Calculated properties

beta-H₂CdO₂, -1% biaxial strain parallel to (0001) | PBE+D3(BJ) | energy relative to the unstrained cell 1.019 meV/atom | mean in-plane stress, positive in tension -1.470 GPa
EuGe2-type barium disilicide | PBE (remark: without LO-TO splitting) | highest zone-center phonon frequency 390 cm-1; vs experimental value: BaSi2 (orthorhombic, Pnma): highest zone-centre phonon = 486 cm⁻¹ (film, Raman microscopy)
ReO3-type molybdenum(VI) oxide in Pm-3m, cell parameters taken from ReO₃ | r2SCAN | elastic Debye temperature 743.1 K; vs experimental value: unstrained MoO3 (Pnma): Debye temperature = 340 K (calorimetric, specific heat)
Li₂CuSb in F-43m, +2% biaxial strain parallel to (001) | r2SCAN | lowest optical phonon at the zone centre (negative if imaginary) 118.3 cm⁻¹
AlB₇P₈ in Pmm2 | r²SCAN+D3(BJ) | density 2.154 g/cm³ | mean distance to the nearest neighbour 1.868 Å | lattice constant a 3.252 Å | lattice constant b 7.228 Å | lattice constant c 11.49 Å | mean distance from the P site to its first shell of neighbours 1.865 Å
KNaSe in P4/nmm | LDA (remark: without LO-TO splitting) | highest zone-center phonon frequency 201 cm-1
ordered InP₀.₅As₀.₅ in P3m1 | r²SCAN+D3(BJ) (remark: doubtful: the gap is so narrow that the bands may be inverted) | hole mass (harmonic mean over directions) 0.073 m_e
SnBiInTe₄, two-dimensional crystal | vdW-DF (remark: doubtful) | ionization energy 4.9 eV
InGaO₃ in Cm | MACE-MPA-0 (machine-learned potential) | volume 12 Å³/atom; vs experimental value: InGaO3 (P63/mmc): volume = 11.42 Å³/atom (diffraction)
zinc-blende gallium nitride | PBE0 | theoretical smallest direct gap 3.552 eV; vs experimental value: band gap = 3.3 eV (zincblende, low temperature)
RbH₈InN₄ in P4/n, +0.75% biaxial strain parallel to (001) | PBEsol | volume 11 Å³/atom
Si8CGe7 in Amm2, +2% uniaxial strain along [100], other dimensions held | r2SCAN | mean distance to the nearest neighbour 2.282 Å | shortest distance from Si to its first shell of neighbours 1.942 Å | longest distance from Si to its first shell of neighbours 2.426 Å